First-principles data

* rock salt HfN, neutral nitrogen-site vacancy (VN), supercell of 32 atoms: PBEsol mean outward NN displacement Δr around the defect 0.005 Å, largest host-atom relaxation distance 0.022 Å
* Pr2Co2I [P63/mmc, #194]: PBE net magnetization 0.9 μ_B/atom
* SrInAl2Sb [P3m1, #156]: PBEsol DOS near E_F (about ±0.4 eV) 0.319 states/eV per atom
* H2ZnO2 [P-3m1], sheet, 1 layer: HSE06@PBE VBM depth below vacuum 5.5 eV
* RuNiSi2, slab model of the (110) surface, ca. 8 Å thick, outermost ruthenium exchanged for cobalt: r²SCAN+rVV10 work function 5.1 eV
* La2Au2SnAs [P-6m2, #187], (11-20) surface plane, 9.4 Å thick film: PBE (remark: doubtful) DOS near E_F (about ±0.2 eV) 0.344 states/eV per atom
* MgHgZnTe3 [P3m1, #156], (11-20) surface plane, 9.0 Å thick film: PET-MAD-S 1.6 (machine-learned potential) specific surface energy 0.3 J/m²
* NbWS3Te [P3m1], under +0.8% of biaxial strain in the (0001) plane (on the ordered crystal's own axes): LDA (remark: doubtful) DOS near E_F (about ±0.4 eV) 0.417 states/eV per atom
* Ca2NH [P-3m1, #164]: PET-OMat-S+D3(BJ) (machine-learned potential) cell volume per atom 16 Å3/atom [observed: Ca2NH (Fd-3m): volume 16.28 Å³/atom (293 K, diffraction)]
* Mo2S3Se [P3m1], neutral O interstitial, 24-atom cell, from the pure elements: LDA (remark: doubtful: it includes the strain energy of another functional's geometry) E_f 0.8 eV
* MoSTe [P3m1, #156], neutral molybdenum-site vacancy (VMo) (site 4 of 4), 36-atom simulation cell, with respect to the elemental phases: rev-vdW-DF2 E_f 2.6 eV
* NiRh2Te4 [Cm]: MACE-MPA-0 (machine-learned potential) cell volume per atom 22 Å3/atom
* galena (PbS) [Fm-3m], (110) surface, 4.3 Å film: PW91 (remark: doubtful: it includes the strain energy of another functional's geometry) specific surface energy 0.2 J/m²
* ordered In0.5Ga0.5Sb0.5As0.5 [P3m1, #156], neutral indium-site vacancy (VIn), supercell of 36 atoms: PBE calculated energy gap between occupied and unoccupied states 0.000 eV
* TiGe3O8 [P2, #3]: rigid-ion Morse (force field) cell volume per atom 10 Å3/atom
* ZrSeF2 [P4/mmm, #123], niobium at the zirconium position (NbZr), substituted fraction x = 1/8: PBE cell length a 4.197 Å, unit-cell parameter c 5.131 Å, mean distance between the dopant and its 4 nearest neighbours 2.097 Å, relative change in volume per atom -0.678 %
* trigonal Te, (10-11) surface plane, 8.4 Å thick film: PBE specific surface energy 0.5 J/m²
* CrFeTe2 [P-3m1, #164], (10-10) surface plane, 3.5 Å thick film: PBE DOS near E_F (about ±0.2 eV) 0.569 states/eV per atom, spin polarisation near the Fermi level -34.30 %, maximum atom-resolved spin moment 3.547 μ_B
* WRuO4 [Cmmm, #65], (100) surface plane, 6.8 Å thick film: PET-OMAD-S (machine-learned potential) specific surface energy 1.2 J/m²
* MoFePt2 [P4/mmm, #123], (110) surface plane, 7.7 Å thick film: PBEsol DOS near E_F (about ±0.2 eV) 0.882 states/eV per atom, maximum atom-resolved spin moment 3.011 μ_B
* FeCo8Se6S2 [I4/mmm, #139]: PET-OMat-S (machine-learned potential) ΔE_f -0.3 eV/atom
* hexagonal GaP, (10-10) surface plane, 6.7 Å thick film: PBE+D3(BJ) conduction band minimum below the vacuum level 3.8 eV [observed: GaP (F-43m): electron affinity 3.8 eV]
* TiVO4 [I-4m2], (100) surface, 7.5 Å film: PBE work function 4.6 eV
* Sn2GeSeTe2 [P3m1], (11-20) surface, 4.3 Å film: MACE-MPA-0 (machine-learned potential) specific surface energy 0.1 J/m²
* InLiO [P4/mmm, #123], neutral indium-on-lithium antisite (InLi), 24-atom simulation cell, with respect to the elemental phases: LDA E_f 1.6 eV
* NaHg [Cmcm, #63], (001) surface plane, 5.3 Å thick film: PBEsol+D3(BJ) DOS near E_F (about ±0.2 eV) 0.384 states/eV per atom
* Cu3Au-type PdCu3, (111) surface plane, 4.2 Å thick film: PBE (remark: doubtful: it includes the strain energy of another functional's geometry) specific surface energy 1.3 J/m²
* GaBP2 [P-4m2, #115], (100) surface plane, 15.8 Å thick film: PBE specific surface energy 0.8 J/m²
* ordered Al0.5Ga0.5P0.5As0.5 [Pmc21, #26]: PBE calculated electronic band gap 1.2 eV
* 3R-NbS2 [R3m, #160], 2D form, 3-layer: rev-vdW-DF2 cleavage energy 0.4 J/m²
* β-InSe, 2D form, 1-layer slab: r²SCAN+D3(BJ) cleavage energy 0.3 J/m²
* Cd2FeCoBr8, 2D form: LDA (remark: doubtful: it includes the strain energy of another functional's geometry) mixing enthalpy ΔH_mix with respect to CdFeBr4 and CdCoBr4 in the same 2D structure -5.006 meV atom⁻¹